Computed values

Compound  Space group  Case  Method  Remark  Result  expt.
CsCl-type HfCo  -  at 4 GPa  LDA  not the ground state; doubtful  maximum local spin moment 0.000 μB  -
orthorhombic CdHgZnTe3  Imm2, no. 44  -  HSE06@PBE  -  calculated E_gap 1.1 eV  -
tetragonal BaSrIrO4  I4mm, no. 107  -  PBE  -  lattice parameter along the a axis 4.003 angstrom; unit-cell edge length c 13.16 angstrom; volumetric mass density 7.577 g/cm^3; mean nearest-neighbour (NN) spacing 2.193 angstrom; min. Ba–1NN distance 2.567 angstrom; maximum first-shell bond length around barium 2.897 angstrom  -
cubic perovskite MgTiO3  -  at 8 GPa  r2SCAN  without LO-TO splitting  top zone-centre optical mode 717 cm⁻¹  MgTiO3 (R-3) at ambient pressure: highest zone-centre phonon = 714 cm⁻¹ (powder, 293 K, Raman spectroscopy)
Ti2SiGe  P2/m  +1.5% biaxial strain in the (001) plane  PBE  -  average DOS within approximately ±0.2 eV of the Fermi level 0.563 states/eV per atom; strain energy 4.550 meV/atom; ⟨σ∥⟩ (tension positive) 3.011 GPa  -
rock-salt NaBr  Fm-3m, no. 225  under uniaxial strain of +3% in the [001] direction, other dimensions fixed  PBEsol+D3(BJ)  -  strain energy 3.508 meV/atom; longitudinal stress in uniaxial tension (+) or compression (−) 1.442 GPa  -
tetragonal Ga3AsSb2  I-4m2, no. 119  under uniaxial strain of +2.4% in the [001] direction, other dimensions fixed  PBEsol  without LO-TO splitting  top zone-centre optical mode 232 cm⁻¹  -
orthorhombic Ta2Nb2WC5  Imm2, no. 44  -  r2SCAN+rVV10  -  average DOS within approximately ±0.2 eV of the Fermi level 0.382 states/eV per atom  -
monoclinic Li4HfCO6  C2, no. 5  at 16 GPa  r2SCAN  doubtful  calculated E_gap 5.0 eV  -
orthorhombic ordered W0.375Mo0.625N  Pmm2, no. 25  ordered Pmm2 structure with 44% unlike-atom pairs  r2SCAN  -  calculated E_gap 0.0 eV  -
fluorite-type SiO2  Fm-3m  -  LDA  -  atomic volume 8 Å³/atom  SiO2 (P3221): volume = 12.56 Å³/atom (298 K, diffraction)
HfZrNb2O8  P-4m2  +1.5% biaxial strain in the (001) plane  PBE  -  out-of-plane strain normal to (001) -0.687 %  -
WAsBr  -  sheet, +1% biaxial strain in its plane  BLYP  without LO-TO splitting  top zone-centre optical mode 242 cm⁻¹  -
hexagonal LaCuSi  P63/mmc, no. 194  -  rSCAN  doubtful  average DOS within approximately ±0.2 eV of the Fermi level 0.317 states/eV per atom  -
monoclinic Au2HfS3  Cc, no. 9  -  PBE  -  formation energy -0.7 eV/atom  -
monoclinic MgCoO2  Cm, no. 8  -  LDA  -  net magnetization 0.0 μB per atom  -